DFT results

[SevenNet-0 (machine-learned potential)] TaMoW2 (F-43m, No. 216): longitudinal sound velocity vl (polycrystalline) = 4.518 km s⁻¹, vt (polycrystal) = 1.604 km s⁻¹, Debye characteristic temperature from elastic data = 213.0 K
[PET-OMAD-S (machine-learned potential)] rock-salt ScSb: longitudinal sound velocity vl (polycrystalline) = 4.533 km s⁻¹, vt (polycrystal) = 2.533 km s⁻¹, Debye characteristic temperature from elastic data = 289.3 K
[EAM (force field)] fcc Ti: longitudinal sound velocity vl (polycrystalline) = 5.697 km s⁻¹, vt (polycrystal) = 2.771 km s⁻¹, Debye characteristic temperature from elastic data = 354.1 K [lab value: Ti (P63/mmc): longitudinal speed of sound 6100 m/s, or 6.1 km/s (typical value), transverse speed of sound 3.12 km/s (at room temperature), Debye temperature 420 K (compiled low-temperature limit)]
[r²SCAN] B20 CoSi (P2_13, No. 198): longitudinal sound velocity vl (polycrystalline) = 7.840 km s⁻¹, vt (polycrystal) = 4.391 km s⁻¹, Debye characteristic temperature from elastic data = 664.0 K [lab value: Debye temperature 625 K (B20, from elastic constants)]
[GGA-PBEsol] antiperovskite Rb3AuO (Pm-3m, No. 221): longitudinal sound velocity vl (polycrystalline) = 2.602 km s⁻¹, vt (polycrystal) = 1.473 km s⁻¹, Debye characteristic temperature from elastic data = 152.4 K
[GFN1-xTB (tight binding)] Cu: longitudinal sound velocity vl (polycrystalline) = 3.577 km s⁻¹, vt (polycrystal) = 1.556 km s⁻¹, Debye characteristic temperature from elastic data = 217.1 K [lab value: longitudinal speed of sound 4660 m/s (sheet, grade M-1, acoustic wave velocities), transverse speed of sound 2325 m/s (293 K), Debye temperature 343 K (calorimetric, low temperature)]
[PET-MAD-S 1.6 (machine-learned potential)] PbZrO3 (Pm-3m, No. 221), at 5 GPa: longitudinal sound velocity vl (polycrystalline) = 6.146 km s⁻¹, vt (polycrystal) = 3.312 km s⁻¹, Debye characteristic temperature from elastic data = 457.0 K
[GGA-PBE] rock-salt CrN (Fm-3m, No. 225) (remark: not the ground state; doubtful): longitudinal sound velocity vl (polycrystalline) = 7.357 km s⁻¹, vt (polycrystal) = 4.050 km s⁻¹, Debye characteristic temperature from elastic data = 648.3 K